[TM] LiMgPdSn-type CrFeCoGe: density of states within about 0.2 eV of the Fermi energy = 0.579 states/eV per atom, average v_F = 1.704 10⁵ m/s, spin polarisation in the vicinity of the Fermi level = 96.74 %, maximum site-projected spin moment = 1.728 μ_B
[HSE06] CsRbO2 (C2221), C2 order with 75% unlike pairs: average volume per atom = 24.6 Å³/atom
[r2SCAN] Zr₄PSe₅ (C2/m, monoclinic), (001)-plane biaxial strain: +0.8%: density of states within about 0.2 eV of the Fermi energy = 0.332 states/eV per atom, energy difference ΔE with respect to the unstrained lattice = 1.518 meV/atom, mean biaxial stress (tension positive) = 1.263 GPa
[PBEsol] CsS3I (R3m): hole eff. mass (directional harmonic avg.) = 2.091 m_e
[PBEsol] CsHI₂ (I4/mcm, tetragonal), -1.5% axial strain in the [100] direction: hole eff. mass (directional harmonic avg.) = 0.912 m_e, energy difference ΔE with respect to the unstrained lattice = 0.290 meV/atom, uniaxial stress (tension positive) = -0.154 GPa
[SOGGA] Ta₅Mn₄Ir (P4/mmm, tetragonal) (remark: doubtful: the average over energy may be far from the value at the Fermi level itself, and can even change the other way): density of states within about 0.2 eV of the Fermi energy = 0.680 states/eV per atom
[rVV10] C₂H₃P (Cmc2₁, orthorhombic): theoretical band gap = 3.11 eV
[r2SCAN] Be₄FeGe (F-43m, cubic): transverse sound velocity v_t of the polycrystalline aggregate = 4.327 km s⁻¹, elastic Debye temperature θ_D = 694.6 K
[HSE06] Hf₂NbGa₂ (P4/mbm, tetragonal): density of states within about 0.2 eV of the Fermi energy = 0.646 states/eV per atom, arithmetic mean of the Voigt and Reuss shear moduli = 93.16 GPa, VRH Young's modulus = 229.6 GPa, elastic stiffness c11 = 267.9 GPa, elastic stiffness c12 = 83.23 GPa, elastic stiffness c13 = 97.35 GPa
[DSH] InSbF₆ (R-3, rhombohedral), lattice fixed to that of InAsF₆: theoretical minimum direct band gap = 6.226 eV
[r2SCAN+rVV10] NbMo₂O₈ (P-3m1, trigonal): density of states within about 0.4 eV of the Fermi energy = 0.281 states/eV per atom
[SevenNet-l3i5 (machine-learned potential)] α-Al₄SiC₄: elastic stiffness c44 = 86.96 GPa, Poisson's ratio (Voigt–Reuss–Hill average) = 0.258, polycrystalline longitudinal sound velocity = 9.968 km s⁻¹, transverse sound velocity v_t of the polycrystalline aggregate = 5.697 km s⁻¹, elastic Debye temperature θ_D = 836.1 K
[MACE-MPA-0 (machine-learned potential)] B-Ta₂O₅, +2.25% axial strain in the [100] direction: average volume per atom = 12.5 Å³/atom [experimental value: unstrained Ta2O5 (Pmmm): volume = 12.73 Å³/atom (diffraction)]
[LDA] LiGaS₂ (I-42d, tetragonal): arithmetic mean of the Voigt and Reuss shear moduli = 22.16 GPa, VRH Young's modulus = 57.92 GPa, elastic stiffness c11 = 68.77 GPa, elastic stiffness c12 = 33.70 GPa, elastic stiffness c13 = 44.39 GPa
[r2SCAN] FePd₂Al₃ (P4/mmm, tetragonal): elastic stiffness c33 = 206.8 GPa, elastic stiffness c44 = 105.2 GPa, Poisson's ratio (Voigt–Reuss–Hill average) = 0.317, polycrystalline longitudinal sound velocity = 6.189 km s⁻¹, transverse sound velocity v_t of the polycrystalline aggregate = 3.206 km s⁻¹, elastic Debye temperature θ_D = 451.5 K
[r2SCAN+D3(BJ)] CO₂-III (Cmce, orthorhombic): hole eff. mass (directional harmonic avg.) = 2.817 m_e